crystal & symmetry & measured & method & remark & result \\
\hline
trigonal Na2Mg2Si2O7 & P-31m & - & MACE-MPA-0 (machine-learned potential) & - & atomic volume 11.2 Å3/atom \\
orthorhombic CoB & Cmcm & CoB (Pnma): volume 7.86 Å³/atom (diffraction) & r2SCAN & - & atomic volume 7.6 Å3/atom \\
Cu6MgAl & Fm-3m & - & EAM (force field) & without LO-TO splitting & highest optical phonon frequency at Γ 385 cm^-1 \\
cubic MnRuPdAl & F-43m & - & r2SCAN+SOC & not the ground state & DOS within ~0.2 eV of EF 0.457 states/eV per atom; maximum atom-resolved spin moment 3.728 μ_B; magnitude of the largest atomic orbital magnetic moment 0.033 μ_B \\